Calculated properties

(11-20)-oriented Ni2AsI surface [P-6m2, #187], d_slab = 5.6 Å by PET-OMat-S (machine-learned potential) → surface energy 0.29 J/m2
PtPdGe2 [Pmc21], (010) surface, 6.2 Å film by DFT-PBEsol → surface energy 1.82 J/m2
SnCsI2Cl [P4/mmm, #123] by PET-OMAD-S (machine-learned potential) → formation energy -1.21 eV/atom
(11-20)-oriented silver thioaluminate surface [P3m1, #156], d_slab = 15.7 Å by HSE06@PBE → calculated band gap 2.60 eV [experiment: bulk AgAlS2 (chalcopyrite, I-42d): band gap = 3.13 eV]
In6P3SbAs2 [P31m, #157], S dopant on a P site (S_P), 1-in-9 replacement by DFT-PBE (remark: doubtful: it includes the strain energy of another functional's geometry) → substitution energy -0.22 eV
cobalt ditelluride [Pnnm, #58], Zn dopant on a Co site (Zn_Co), 1-in-8 replacement by AM05 → density of states within about 0.4 eV of the Fermi level 0.667 states/eV per atom
In2AlGaP2As2 [C2] by r2SCAN+D3(BJ) → calculated band gap 1.36 eV
(100)-oriented indium monobismuthide surface [P4/nmm, #129], d_slab = 14.7 Å by DFT-PBEsol → work function 4.13 eV
(001)-oriented NiPdGe surface [P4/nmm, #129], d_slab = 12.4 Å by DFT-PBEsol → surface energy 1.28 J/m2
romarchite (tin(II) oxide) by PBE+D3 → formation energy -1.22 eV/atom [experiment: formation enthalpy = -280.7 kJ/mol (298 K)]
In4As2NSb [Pm, #6] by r2SCAN+D3(BJ) → density of states within about 0.4 eV of the Fermi level 0.111 states/eV per atom
ordered HfTe0.5Se1.5 [P-3m1, #164], freestanding sheet, number of layers: 2 by PBE+D3(BJ) → work function 4.99 eV
ReK2ICl5 [I4mm, #107] by DFT-PBE (remark: doubtful: the cell and its end members may not have kept one structure) → energy of mixing from K2ReI6 and K2ReCl6 in the Fm-3m structure 15.63 meV/atom
(010)-oriented ordered Sc0.5Al0.5N surface [C2/m, #12], d_slab = 4.5 Å by revPBE (remark: doubtful: it includes the strain energy of another functional's geometry) → surface energy 2.91 J/m2
Al5BN6 [R3, #146], neutral Al vacancy (V_Al) (site 2 of 3), 48-atom cell, chemical potentials of the pure elements by DFT-PBEsol → formation energy 8.25 eV
(11-20)-oriented ordered Mg0.5Zn0.5S0.5Se0.5 surface [P3m1, #156], d_slab = 4.0 Å by DFT-PBEsol → ionization potential 6.40 eV
BaTaNb2O6 [Amm2], neutral Nb interstitial, 30-atom cell by DFT-r2SCAN → density of states within about 0.4 eV of the Fermi level 0.307 states/eV per atom
MoSTe [R3m], sheet, 1 layer by HSE06@PBE (remark: doubtful) → electron affinity 2.98 eV
MgCl2 [P42/mnm], Te substituting for Cl, under -1% of biaxial strain in the (001) plane, 1 in 16 by DFT-PBE → lattice constant a 5.954 Å, lattice constant c 3.852 Å, mean distance from the doped site to its 3 nearest neighbours 2.752 Å, change in volume per atom 2.433 %
SnAl2Ga2O8 [C2/m, #12], P dopant on an O site (P_O) (next to 2 Al and 1 Sn), doped with 4.17% phosphorus by DFT-PBE (remark: doubtful) → net spin moment of the cell 1 μB
indium monoarsenide, (110) slab, thickness ~11 Å, Sb replacing the outermost As atoms by SCAN → electron affinity 4.03 eV
Al2ClF5 [I4/mmm] by DFT-r2SCAN (remark: doubtful: the cell and its end members may not have kept one structure) → energy of mixing from AlF3 and AlCl3 in the Pm-3m structure 84.95 meV/atom
rutile TiO2 [P42/mnm], (110) surface, 9.7 Å film by DFT (LDA) → ionization potential 7.74 eV [experiment: ionisation energy = 8.2 eV ((110) face)]
WZrTe8 [P422, #89] by DFT-PBEsol → density of states within about 0.4 eV of the Fermi level 0.337 states/eV per atom
TiWS2Te2 [P-6m2, #187], neutral Te on the Ti site (Te_Ti), calculated in a cell of 24 atoms by PBE+D3(BJ) → mean outward shift of the defect site's first shell of neighbours 0.256 Å, largest shift of a host atom 0.417 Å
(11-20)-oriented ZrHf2CN surface [R3m, #160], d_slab = 9.7 Å by SevenNet-0 (machine-learned potential) → surface energy 2.01 J/m2
NaLiNb2O6 [R3], neutral Nb vacancy (site 2 of 2), 40-atom cell by DFT-PBEsol → mean outward shift of the defect site's first shell of neighbours -0.220 Å, largest shift of a host atom 0.848 Å
Cr4TaHfN6 [P3m1, #156] by DFT-PBE (remark: not the ground state) → density of states within about 0.4 eV of the Fermi level 0.537 states/eV per atom, spin polarisation near the Fermi level 29.80 %, largest spin moment on one atom 1.718 μB
AlCu2Ni [R-3m, #166] by MACE-MPA-0 (machine-learned potential) → volume 12.5 Å³/atom
Zr3O [P6322, #182], S dopant on an O site (S_O), 1-in-6 replacement by WC (remark: doubtful: it includes the strain energy of another functional's geometry) → substitution energy 3.00 eV
(100)-oriented PdCo2Fe3 surface [Cmmm, #65], d_slab = 6.0 Å by DFT-PBE → density of states within about 0.2 eV of the Fermi level 0.846 states/eV per atom, spin polarisation near the Fermi level -73.48 %, largest spin moment on one atom 3.059 μB
WHfO4 [Pc, #7] by DFT-PBE (remark: doubtful: the cell and its end members may not have kept one structure) → energy of mixing from HfO2 and WO2 in the P21/c structure 61.36 meV/atom